First-principles data

Li2TaNbO6 [#148] by PBEsol => volume 11 A^3/atom
Gd2Au2GaSb [#187] by SevenNet-0 (machine-learned potential) => lowest zone-centre optic mode frequency (negative when imaginary) -56.32 cm^-1
HfZr2SiO8 [C2/m], -3% uniaxial strain along [100] by HSE06@PBE => computed minimum direct band gap 4.588 eV
3R-molybdenum(IV) selenide [#160] by r²SCAN+rVV10 => me* 0.62 m_e; vs lab value: MoSe2 (P63/mmc): electron mass 0.8 m_e (monolayer)
Hf2ZrNbO8 [#115], (001) biaxial strain, ε = +2.4% by PBEsol => lattice parameter along the a axis 3.641 angstrom, length of lattice vector c 10.09 angstrom, theoretical density 8.302 g cm⁻³, ⟨dNN⟩ 2.081 angstrom, shortest bond length from Zr to its first coordination sphere 2.093 angstrom, longest Zr bond length in the first coordination shell 2.093 angstrom
CdSnGa4O8 [#216] by MACE-MPA-0 (machine-learned potential) => lowest zone-centre optic mode frequency (negative when imaginary) 108.9 cm^-1
Sn2Ge2SeTe3 [#8], under uniaxial strain of +0.75% in the [001] direction by PBE => volume 30 A^3/atom
CdHgTe2 [#8], ordered Cm structure with 39% unlike-atom pairs by r2SCAN => ΔHf -0.4 eV per atom
Ti3VO8 [#12] by PBE => volume 11 A^3/atom
trigonal elemental selenium [#154] by r²SCAN+rVV10 => bulk modulus B 21 GPa; vs lab value: bulk modulus 9.097 GPa
alpha-cristobalite SiO2 [P41212] by HSE06 => computed VBM–CBM gap 7.3 eV; vs lab value: SiO2 (phase not stated): band gap 9.0 eV (300 K)
TaNb3N4 [C2] by PBEsol => mean bond length between the N site and its 6 nearest neighbours 2.219 angstrom
NiCoAl [F-43m], -1.5% biaxial strain in the (001) plane by EAM (force field) => volume 13 A^3/atom
sodium manganese(III) oxide [#2] by B3LYP => computed VBM–CBM gap 4.1 eV
Ta3Mo3Si2C4 [#156] by PET-OMat-S (machine-learned potential) => bulk modulus B 247 GPa
MgZrBi2 [#166], under uniaxial strain of -1% in the [0001] direction by PBEsol => volume 27 A^3/atom
wurtzite zinc telluride by PBE (remark: doubtful) => static dielectric constant 12; vs lab value: ZnTe (zincblende): static permittivity 10.1 (clamped)
AlSc2N3 [P-3m1] by PBE => volume 11 A^3/atom
PbSi3C4 [P3m1], -0.75% uniaxial strain along [11-20] by AM05 => strain energy 0.749 meV atom⁻¹, stress along the uniaxial loading direction (positive for tension) -2.621 GPa
rocksalt magnesium selenide [#225] by PBEsol => polycrystalline shear modulus in the Voigt-Reuss-Hill approximation 44.66 GPa, isotropic Young's modulus in the Voigt–Reuss–Hill (VRH) scheme 109.2 GPa, elastic stiffness coefficient c11 128.4 GPa, elastic stiffness coefficient c12 33.96 GPa, elastic stiffness coefficient c44 43.04 GPa
LiBiBr6 [#148] by PBEsol => ΔHf -0.7 eV per atom
CdHgO2 [#123], (001) biaxial strain, ε = +1.5% by PBE => volume 15 A^3/atom; vs lab value: unstrained CdHgO2 (C2/m): volume 15.04 Å³/atom (diffraction)
fluorite ceric oxide, under uniaxial strain of +1% in the [110] direction by HSE06 => computed minimum direct band gap 3.611 eV; vs lab value: unstrained CeO2 (cubic fluorite, Fm-3m): smallest direct gap 3.27 eV (powder, UV-vis absorption)
K3Cu3As2 [#166], (0001) biaxial strain, ε = +1.5% by SevenNet-0 (machine-learned potential) => strain energy 1.167 meV atom⁻¹, ⟨σ∥⟩ (tension positive) 0.488 GPa